DFT results

Task: estimate the DFT (r2SCAN) result for a (10-10)-oriented surface of CNbTi in P3m1, #156 (outermost layer Ti, subsurface C).
Answer: work function 3.24 eV

Q: What does hybrid DFT (HSE06) give for a chemically disordered alloy of Sb2S1.5Se1.5 in Pnma, #62?
A: The calculated band gap is 1.61 eV.
Measurements on Sb2S1.5Se1.5 (alloy, Pnma) find a band gap of 1.33 eV (nanostructure, optical absorption).

Task: estimate the hybrid DFT (HSE06) result for the (100) surface of Al2V4O9 in C2/c (ending in Al2O3 over O, from the bulk band edges).
Answer: electron affinity 4.53 eV

Q: What does DD-RSH-CAM give for Ag-site Nd in AgBaFSe in P4/nmm (remark: further charges may be stable; 4f levels left out)?
A: The transition level above valence band (+2/+1) is 2.53 eV, the transition level below conduction band (+2/+1) is 0.48 eV, the transition level above valence band (+1/0) is 2.67 eV and the transition level below conduction band (+1/0) is 0.35 eV.

Q: What does DFT (r2SCAN) give for a chemically disordered alloy of NbV0.75P0.25O5 in Pnma, #62?
A: The mean nearest neighbour distances (V–O) is 1.70 Å and the mean nearest neighbour distances (P–O) is 1.53 Å.

Task: estimate the r2SCAN+rVV10 with HSE06 band edges result for the N_S defect in Ag3S2SbSe2 in C2, #5 (under the most favorable growth conditions for the defect).
Answer: formation energy with Fermi level in mid gap 3.69 eV

Q: What does DFT (r2SCAN) give for a (10-11)-oriented surface of NiAs-type molybdenum mononitride in P63/mmc, #194 (outermost layer Mo, subsurface N)?
A: The work function is 3.94 eV.
Experimentally, MoN (phase not stated) has a work function of 5.33 eV (capacitor top electrode material).

Task: estimate the DFT (r2SCAN) result for a (100)-oriented surface of Ir2OTi4 in Fd-3m, #227 (outermost layer half a plane of Ti, subsurface Ti).
Answer: work function 3.67 eV

Q: What does hybrid DFT (HSE06) give for the (010) surface of PbZrO3 in Cm (ending in O over O and 2 Zr, from the bulk band edges)?
A: The ionization energy is 6.03 eV.

Q: What does r2SCAN with HSE06 band edges give for the V_Si defect in bridgmanite (magnesium metasilicate) (under the most favorable growth conditions for the defect)?
A: The formation energy with Fermi level in mid gap is -0.76 eV.

Q: What does r2SCAN+rVV10 with HSE06 band edges give for the Se_Cd defect in Cd4MgSe5 in I-4, #82?
A: The unpaired electrons (charge +2) is 0.00, the unpaired electrons (charge +1) is 1, the unpaired electrons (charge 0) is 0.00, the unpaired electrons (charge -1) is 1 and the unpaired electrons (charge -2) is 0.00.

Task: estimate the DFT (r2SCAN) result for the (010) surface of Fe5Ir in Cmmm (ending in 2 Fe over FeIr).
Answer: tensile surface stress averaged over directions 1.0 N/m

Q: What does r2SCAN with HSE06 band edges give for Na on Ca's site in CaF2 in Fm-3m (remark: further charges may be stable)?
A: The emission width at 300 K (electron capture at charge 0) is 1.05 eV.

Q: What does r2SCAN with HSE06 band edges give for N on O's site in Bi2WO6 in Pca21 (site 4a at 0.23 0.27 0.85, in the growth that favours it most) (remark: further charges may be stable)?
A: The formation energy with Fermi level in mid gap is 2.64 eV.

Task: estimate the r2SCAN with HSE06 band edges result for the H_i defect in strontium nitride fluoride in Fd-3m, #227 (under the most favorable growth conditions for the defect).
Answer: formation energy with Fermi level at valence band top (charge +1) -1.14 eV and formation energy with Fermi level at valence band top (charge -1) 1.75 eV

Q: What does PBE0 give for the Ba_Hf–Sr_Hf pair in monoclinic hafnium oxide?
A: The binding energy (positive if they attract) (Ba_Hf(-2) + Sr_Hf(-2) → Ba_Hf–Sr_Hf(-4)) is -0.41 eV.

Task: estimate the r2SCAN+rVV10 result for Na2HfI6 in R-3.
Answer: energy above hull 0.0 meV/atom, cohesive energy 3.19 eV/atom, density 4.86 g/cm³ and formation energy with spin-orbit coupling -1.215 eV/atom

Task: estimate the DFT (r2SCAN) result for the (001) surface of RhZn13 in C2/m (ending in half a plane of Zn over Zn and 2 Zn).
Answer: outer atoms move out from slab middle (Zn) -0.94 Å

Task: estimate the DFT (r2SCAN) result for the P_Te–V_Zn pair in zinc telluride in F-43m, #216 (remark: P_Te–v_Zn can rearrange into a lower defect).
Answer: lowest energy found relative to the nearest pair (charge -3, 5.07 Å apart) -0.80 eV

Q: What does r2SCAN+rVV10 give for a (001)-oriented surface of PS2ScSe2 in P-1, #2 (outermost layer S, subsurface Se)?
A: The surface energy is 0.12 J/m2.

Q: What does r2SCAN+rVV10 give for a (001)-oriented surface of BeTe4Zn3 in I-42m, #121 (outermost layer half a plane of Zn, subsurface 2 Te, from the bulk band edges)?
A: The electron affinity is 2.83 eV.

Task: estimate the DFT (r2SCAN) result for the (010) surface of LaAg2F6 in C2/m (ending in LaAg2F6 over LaAg2F6).
Answer: moment within spheres of topmost atoms (Ag) 0.28 μB

Q: What does r2SCAN with HSE06 band edges give for the V_Be defect in barylite-1O (BaBe2O7Si2) (remark: further charges may be stable)?
A: The unpaired electrons (charge +3) is 1, the unpaired electrons (charge +2) is 0.00, the unpaired electrons (charge 0) is 0.00, the unpaired electrons (charge -1) is 1 and the unpaired electrons (charge -2) is 0.00.

Q: What does DFT (r2SCAN) give for a (001)-oriented surface of InIr2Nb2Sb in I-42d, #122 (outermost layer 2 Ir, subsurface Nb2InSb and, on the other side, outermost layer Nb2InSb, subsurface 2 Ir)?
A: The mean surface energy is 2.39 J/m² and the mean tensile surface stress averaged over directions is 1.5 N/m.

Q: What does r2SCAN+rVV10 give for a (0001)-oriented surface of La3NZn in R-3c, #167 (outermost layer half a plane of N, subsurface La3Zn)?
A: The surface energy is 1.13 J/m2.

Task: estimate the r2SCAN with HSE06 band edges result for the Li_i defect in Cd2H2O6S in C2/c, #15 (under the most favorable growth conditions for the defect) (remark: further charges may be stable).
Answer: formation energy with Fermi level in mid gap 0.46 eV

Q: What does r2SCAN+rVV10 with HSE06 band edges give for Al on Mg's site in MgCd3Te4 in P-43m (in the growth that favours it most)?
A: The formation energy with Fermi level in mid gap is -0.10 eV.

Q: What does r2SCAN+rVV10 with HSE06 band edges give for the V_Cd defect in Cd4S3Se in R3m, #160 (3a site at x = 0, y = 0, z = 0, growth conditions giving the lowest defect formation energy) (remark: further charges may be stable)?
A: The formation energy with Fermi level at valence band top (charge +2) is 1.61 eV, the formation energy with Fermi level at valence band top (charge 0) is 2.10 eV, the formation energy with Fermi level at valence band top (charge -1) is 2.30 eV and the formation energy with Fermi level at valence band top (charge -2) is 3.52 eV.

Task: estimate the DFT (r2SCAN) result for a (011)-oriented surface of MgNb2O4 in Pbcm, #57 (outermost layer half a plane of Nb, subsurface 2 O, MgNb, 2 O and Nb).
Answer: surface energy 2.17 J/m2

Q: What does r2SCAN+rVV10 give for a (0001)-oriented surface of Br9Cs3Nb2 in P63/mmc, #194 (outermost layer Cs, subsurface 3 Br, from the bulk band edges)?
A: The electron affinity is 3.69 eV.

Task: estimate the DFT (r2SCAN) result for the (0001) surface of Mn2S3 in R-3 (ending in Mn over 3 S).
Answer: work function 3.41 eV

Q: What does hybrid DFT (HSE06) give for F on C's site next to interstitial N in 4H-SiC in P63mc (remark: F_C–N_i can rearrange into a lower defect)?
A: The net spin moment (charge +1) is 1 μB.